| formula | symmetry | case | functional | remark | computed energy band gap [eV] | expt. |
|---|---|---|---|---|---|---|
| LuSi2TaO8 | I-4 | - | WC | - | 3.39 | - |
| B6SbP5 | P31m | - | r2SCAN+D3(BJ) | - | 1.18 | - |
| Be4CdSSe4 | I-4m2 | - | HSE06 | - | 3.19 | - |
| InCuCdMgSe4 | Cm | - | r2SCAN | doubtful: the gap is so narrow that the bands may be crossed or inverted | 0.14 | - |
| NaSrSCl | R3m | - | LDA | - | 2.94 | - |
| Nb3Mo2 | Fmmm | - | r2SCAN+rVV10+SOC | - | 0.00 | - |
| AlGa2Y2N5 | R-3m | - | RS-DDH | - | 1.90 | - |
| KHS | I4mm | - | r2SCAN | - | 3.38 | - |
| SnAu2GeAs2 | P1 | - | HSE06 | - | 0.33 | - |
| CaCdBa2Se4 | P2/m | - | HSE06 | - | 2.29 | - |
| BiNbTi2 | P4/mmm | - | HSE12s | - | 0.00 | - |
| Ta3N5 | Cmcm | +2.25% biaxial strain in the (010) plane | HSE06 | - | 1.94 | - |
| NiAs-type titanium arsenide | P63/mmc | under +4.5% shear between [11-20] and [1-100] | HSE06 | - | 0.00 | - |
| PbRhTiLi | F-43m | -0.5% [001] uniaxial strain | GLLB-SC | - | 1.38 | - |
| Al3InP2Sb2 | Cm | - | r2SCAN+SOC | - | 1.24 | - |
| MnPt | P4/mmm | +2.25% (110) biaxial strain | r2SCAN | - | 0.00 | unstrained MnPt (P4/mmm): band gap 0 eV (metallic, no gap) |